First-principles data

1. Cu$_2$WO$_4$ in #15, (010) surface, on: cation: r2SCAN+U+rVV10 E$_{ads}$(CO) on a metal or metalloid ion -0.78 eV, E$_{ads}$(H$_2$O) on a metal or metalloid ion -0.79 eV, cation-site adsorption energy of CO relative to that of H$_2$O 0.01 eV
2. Ho2ScIr2Si3 in Cmcm: DFT-r2SCAN (remark: 4f moments left out) total magnetic moment per atom 0.0 μB/atom
3. Cs$_{16}$Ag$_7$Bi$_8$GaCl$_{48}$ in #225: HSEsol enthalpy of formation -1.5 eV/atom
4. TiSn$_2$ in #70: DFT-r2SCAN B$_0$ 72 GPa
5. NaSr$_{14}$B$_5$N$_{15}$ in #83, neutral N monovacancy: DFT-r2SCAN total magnetic moment difference (cell with one vacancy minus perfect cell) -0.93 μB
6. NaBiNiTeO$_6$ in #146: DFT-HSE06 enthalpy of formation -1.3 eV/atom
7. Li$_4$BaCa$_2$Si$_2$N$_6$ in #12: DFT-r2SCAN total magnetic moment per atom 0.0 μB/atom
8. Y$_2$CrB$_6$ in #55: DFT-r2SCAN mass per unit volume 5.11 g cm⁻³, E$_{hull}$ (compound itself excluded from the hull) 35 meV/atom, crystal binding energy relative to isolated atoms 6.07 eV/atom, density of states at the Fermi level 0.23 per eV per atom
9. BaSrAlTaO$_6$ in #129, (111) surface: DFT-r2SCAN surface energy σ 1.4 J/m2
10. defect chalcopyrite ZnIn$_2$Se$_4$: r2SCAN+rVV10 enthalpy of formation -0.7 eV/atom
11. Cs2TiW3O12 in R3m: DFT-r2SCAN volume 15 Å³ per atom
12. Ta in #10: DFT-PBEsol volume 18 Å³ per atom; vs measured: Ta (P-421m): volume 18.44 Å³/atom (295 K, diffraction)
13. Ba2Sc2O5 in Cmmm, (110) surface: DFT-r2SCAN (remark: may be polar) surface energy σ 1.9 J/m2
14. MgCdAuI$_5$ in #12, ion: Mn2+: r2SCAN+U, scaled to measurement r2SCAN+U-derived photon energy of Mn(II) emission 1.75 eV
15. Tl$_3$ZnCl$_5$ in #140: r2SCAN+rVV10 shear modulus 11 GPa, elastic modulus (E) 29 GPa
16. MgIn$_2$Te$_4$ in #112: r2SCAN+rVV10 particle elongation (Gibbs–Wulff construction) 1.05, Wulff shape flatness 1, Wulff-averaged surface energy 0.47 J/m2, 5 nm particle formation energy -0.469 eV/atom, sphericity (Wulff construction) 0.93
17. Al$_3$CrO$_6$ in #146: DFT-r2SCAN B$_0$ 251 GPa
18. Bi$_3$InS$_6$ in #160: HSE06+D3 enthalpy of formation -0.5 eV/atom
19. CoNi$_2$Os$_2$Pt$_4$ in #139, (109) surface, slab: large: DFT-r2SCAN adsorption energy E$_{ads}$ of N at the r2SCAN level -0.68 eV, adsorption energy E$_{ads}$ of O at the r2SCAN level -0.12 eV, E$_{ads}$(N) − E$_{ads}$(O) (r2SCAN) -0.56 eV
20. β-MoB in Cmcm: DFT-r2SCAN mass per unit volume 8.60 g cm⁻³, E$_{hull}$ (compound itself excluded from the hull) 12 meV/atom, crystal binding energy relative to isolated atoms 6.41 eV/atom, density of states at the Fermi level 0.43 per eV per atom; vs measured: density 8.4 g/cm³ (β)
21. ZnCl$_2$ in #136: DFT-HSE06 computed band gap 4.4 eV
22. Co2BeZn in P4/mmm: DFT-r2SCAN enthalpy of formation -0.1 eV/atom
23. FeCoSi in Pnma, (101) surface: DFT-r2SCAN surface energy σ 1.8 J/m2
24. CaY2Sb2Te in Immm: DFT-r2SCAN total magnetic moment per atom 0.0 μB/atom